Simulation summary

orthorhombic Ni<sub>2</sub>SeI (Pmmn, #59) by r²SCAN+rVV10 => volume per atom 21 Å3/atom
monoclinic Co<sub>3</sub>BaO<sub>4</sub> (P2/m, #10) by r²SCAN+U => volume per atom 12 Å3/atom
rhombohedral CsSbF<sub>6</sub> (R-3, #148) by r2SCAN meta-GGA => volume per atom 18 Å3/atom; vs experiment: volume 18.62 Å³/atom (diffraction)
triclinic KHAs<sub>2</sub>O<sub>6</sub> (P1, #1) by HSE06 hybrid DFT => volume per atom 17 Å3/atom; vs experiment: KHAs2O6 (P21/c): volume 13.29 Å³/atom (293 K, diffraction)
rhombohedral Tl<sub>4</sub>Pd<sub>3</sub>KCs<sub>2</sub> (R3m, #160) by r2SCAN meta-GGA => volume per atom 41 Å3/atom
tetragonal MnNi<sub>2</sub>LiO<sub>4</sub> (I4/mcm, #140) by r²SCAN+U => volume per atom 9 Å3/atom
monoclinic Be<sub>3</sub>Ni<sub>2</sub>B<sub>2</sub> (C2/c, #15) by DFT (PBE) => volume per atom 8 Å3/atom
rhombohedral Ta<sub>9</sub>C<sub>8</sub>O<sub>2</sub> (R-3m, #166) by r²SCAN+rVV10 => volume per atom 11 Å3/atom